{"compound": "rhombohedral titanium indium sulfide (Ti₂InS)", "space_group": "R3m", "method": "r2SCAN", "volume per atom [Å3/atom]": 17.7}
{"compound": "monoclinic rubidium barium rhenium nitride (RbBa₂ReN₄)", "space_group": "P2₁", "method": "r2SCAN", "volume per atom [Å3/atom]": 20.7}
{"compound": "tetragonal Hf-Fe compound Hf₂Fe", "space_group": "I4/mcm", "method": "r2SCAN", "volume per atom [Å3/atom]": 18.1, "measured": "Hf2Fe (Fd-3m): volume 18.29 Å³/atom (diffraction)"}
{"compound": "Li2NiSn3O8", "space_group": "R-3m", "method": "r2SCAN+U", "volume per atom [Å3/atom]": 11.8}
{"compound": "tetragonal Y-Ni-Au compound Y₃Ni₂Au", "space_group": "P4/mmm", "method": "r2SCAN", "volume per atom [Å3/atom]": 20.4}
{"compound": "Co3Ga", "space_group": "Pmmn", "method": "r2SCAN", "volume per atom [Å3/atom]": 11.4}
{"compound": "monoclinic Ba-Rh-Zn compound Ba₃Rh₂Zn", "space_group": "P2₁/c", "method": "r2SCAN", "volume per atom [Å3/atom]": 31.3}
{"compound": "Sc4Zr3TaN8", "space_group": "R-3m", "method": "r2SCAN", "volume per atom [Å3/atom]": 11.5}
{"compound": "monoclinic tantalum vanadium gold carbide (Ta₂V₄Au₃C₃)", "space_group": "C2/c", "method": "r2SCAN", "volume per atom [Å3/atom]": 13.2}
{"compound": "Ta14Ni", "space_group": "P42/mnm", "method": "r2SCAN", "volume per atom [Å3/atom]": 17.9}
{"compound": "tetragonal Ti-Co-Ir compound Ti₅Co₄Ir", "space_group": "P4/mmm", "method": "r2SCAN", "volume per atom [Å3/atom]": 13.7}
{"compound": "tetragonal palladium silicide (Pd₃Si)", "space_group": "I-4", "method": "r2SCAN", "volume per atom [Å3/atom]": 14.3}